According to r²SCAN+D3(BJ), TiSn<sub>2</sub>TaSe<sub>3</sub>S<sub>5</sub> (Pm) has a volume of 22.9 Å³ per atom.

At the r²SCAN level, YNbSe<sub>4</sub> (yttrium niobium selenide) (I4<sub>1</sub>/a) shows a volume of 26.5 Å³ per atom.

At the r²SCAN level, RbAuS2 (P4/mbm) shows a volume of 26.8 Å³ per atom.

At the r²SCAN level, W6Mo3Cr3C7N5 (P1) (remark: doubtful: the cells may be in different spin or electronic states, so their differences needn't come from the stated change) shows a volume of 9.8 Å³ per atom.

At the PBEsol level, Sc<sub>5</sub>Ir<sub>4</sub>In intermetallic (P4/mmm) shows a volume of 17.5 Å³ per atom.

According to PBEsol, Ag<sub>6</sub>SiSO<sub>8</sub> (I4<sub>1</sub>/amd) has a volume of 13.2 Å³ per atom. As measured, it has a volume of 13.75 Å³/atom (diffraction).

According to PET-MAD-S 1.6 (machine-learned potential), Cu<sub>3</sub>Sn intermetallic (I4/mmm) has a volume of 14.1 Å³ per atom. In the lab, Cu3Sn (Cmcm) shows a volume of 14.29 Å³/atom (293 K, diffraction).

At the r²SCAN level, YRh2Sn (P63/mmc) shows a volume of 19.3 Å³ per atom.

According to MACE-MPA-0 (machine-learned potential), RbFeS2 (C2/c) has a volume of 25.0 Å³ per atom.

According to r²SCAN, PbSnPo<sub>2</sub> (R-3m) has a volume of 35.8 Å³ per atom.

At the PET-OMat-S (machine-learned potential) level, Cu<sub>2</sub>HgSiSe<sub>2</sub>Te<sub>2</sub> (Fmm2) shows a volume of 26.0 Å³ per atom.

At the PET-OMat-S (machine-learned potential) level, InGaAl2B2P6 (P1) shows a volume of 18.2 Å³ per atom.

At the SevenNet-0 (machine-learned potential) level, ordered Mg<sub>0.2</sub>Hg<sub>0.4</sub>Zn<sub>0.4</sub>Te (Imm2) shows a volume of 33.3 Å³ per atom.

According to PBEsol, Pt<sub>3</sub>PdCo<sub>2</sub>Si<sub>6</sub> (platinum palladium cobalt silicide) (Pmm2) has a volume of 13.2 Å³ per atom.

At the MACE-MPA-0 (machine-learned potential) level, PbAl<sub>2</sub>SnO<sub>6</sub> (lead aluminum tin oxide) (Amm2) shows a volume of 11.6 Å³ per atom.

According to PBEsol, Ti<sub>2</sub>Ru<sub>6</sub>B (titanium ruthenium boride) (Fm-3m) has a volume of 13.2 Å³ per atom.

According to PBEsol, melilite-type Ba<sub>2</sub>CuGe<sub>2</sub>O<sub>7</sub> has a volume of 16.1 Å³ per atom.

According to PBEsol, ordered AlP<sub>0.5</sub>As<sub>0.5</sub> (P2<sub>1</sub>/m) has a volume of 22.3 Å³ per atom.

According to PET-OMat-S (machine-learned potential), PtAu<sub>3</sub> intermetallic (Pmmm) has a volume of 17.3 Å³ per atom.

At the r²SCAN level, Mg<sub>3</sub>ZnCd<sub>2</sub>S<sub>4</sub>Se<sub>2</sub> (P1) shows a volume of 24.0 Å³ per atom.

At the r²SCAN level, Ni<sub>5</sub>Cu<sub>4</sub> intermetallic (I4/mmm) (remark: doubtful) shows a volume of 10.9 Å³ per atom.

At the r²SCAN level, Cu<sub>2</sub>ZrSTe<sub>2</sub> (C2/m) shows a volume of 23.6 Å³ per atom.

At the r²SCAN level, Mg<sub>3</sub>RuPd<sub>2</sub>Ge<sub>3</sub> (magnesium ruthenium palladium germanide) (P-62m) shows a volume of 16.1 Å³ per atom.

According to PET-OMat-S (machine-learned potential), La2NiCuO6 (R-3) has a volume of 11.9 Å³ per atom.

At the r²SCAN level, ZrHfO4 (I41/a) shows a volume of 11.1 Å³ per atom.

According to r²SCAN, TaW<sub>2</sub>Mo intermetallic (Imm2) has a volume of 16.3 Å³ per atom.

At the r²SCAN level, Mn<sub>3</sub>FeCo<sub>10</sub> intermetallic (Pm) (remark: doubtful) shows a volume of 11.5 Å³ per atom.

At the PET-MAD-S 1.6 (machine-learned potential) level, Nb<sub>3</sub>N<sub>2</sub> (niobium nitride) (R-3c) shows a volume of 12.5 Å³ per atom.

At the PBEsol level, V<sub>4</sub>GaGe (vanadium gallium germanide) (P4/mmm) shows a volume of 13.3 Å³ per atom.

According to PBEsol, Tl<sub>2</sub>TaSBr<sub>5</sub> (I4mm) has a volume of 29.1 Å³ per atom.

At the PBEsol level, RuAl<sub>2</sub> intermetallic (I4/mmm) shows a volume of 13.7 Å³ per atom.

According to r²SCAN, ordered ZrIrSi<sub>0.25</sub>Ge<sub>0.75</sub> (Pm) has a volume of 16.6 Å³ per atom.